First-principles data

Al4SbN3 [No. 8]
functional: optB88-vdW
mean atomic volume: 15.3 Å^3/atom

SrAg2Si2 [I4/mmm], +2% biaxial strain in the (001) plane
functional: PBE+D3
mean atomic volume: 20.4 Å^3/atom
lab value: unstrained SrAg2Si2 (I4/mmm): volume = 20.11 Å³/atom (diffraction)

Mo2SSe2Te [P21/m]
functional: r2SCAN+D3(BJ)
mean atomic volume: 21.5 Å^3/atom

Ta3Nb2N5 [No. 38], +1% isotropic strain within the (001) plane
functional: DFT-PBEsol
mean atomic volume: 10.8 Å^3/atom

Hf2ZrCAs [No. 160]
functional: DFT-r2SCAN
mean atomic volume: 17.8 Å^3/atom

HfO2 [No. 137]
functional: DFT-PBE
mean atomic volume: 11.3 Å^3/atom
lab value: HfO2 (P21/c): volume = 11.53 Å³/atom (diffraction)

Si4GeSn3 [No. 3]
functional: DFT-PBEsol
mean atomic volume: 25.3 Å^3/atom

GeSi3 [No. 10]
functional: DFT (LDA)
mean atomic volume: 20.4 Å^3/atom

Li2TaNbO6 [No. 148], +1.6% isotropic strain within the (0001) plane
functional: DFT-PBEsol
mean atomic volume: 10.8 Å^3/atom

YBO3 [No. 62], at 3 GPa
functional: DFT-PBEsol
mean atomic volume: 10.3 Å^3/atom
lab value: YBO3 (Cmcm) at ambient pressure: volume = 10.89 Å³/atom (diffraction)

Ti6GaPb [P-6m2], at 8 GPa
functional: PET-MAD-S 1.6 (machine-learned potential)
mean atomic volume: 16.4 Å^3/atom

BaSrHfTiO6 [No. 25]
functional: PW91
mean atomic volume: 13.7 Å^3/atom

Sc3TiN4 [Pm-3m]
functional: RPBE
mean atomic volume: 11.2 Å^3/atom

BaVO3 [Pm-3m]
functional: PBE+U
remark: doubtful
mean atomic volume: 12.6 Å^3/atom

Fe2Co3Ni3 [No. 47], +1.5% isotropic strain within the (001) plane
functional: SevenNet-0 (machine-learned potential)
mean atomic volume: 11.1 Å^3/atom

InGa4As5 [No. 160]
functional: PET-OMat-S (machine-learned potential)
mean atomic volume: 25.0 Å^3/atom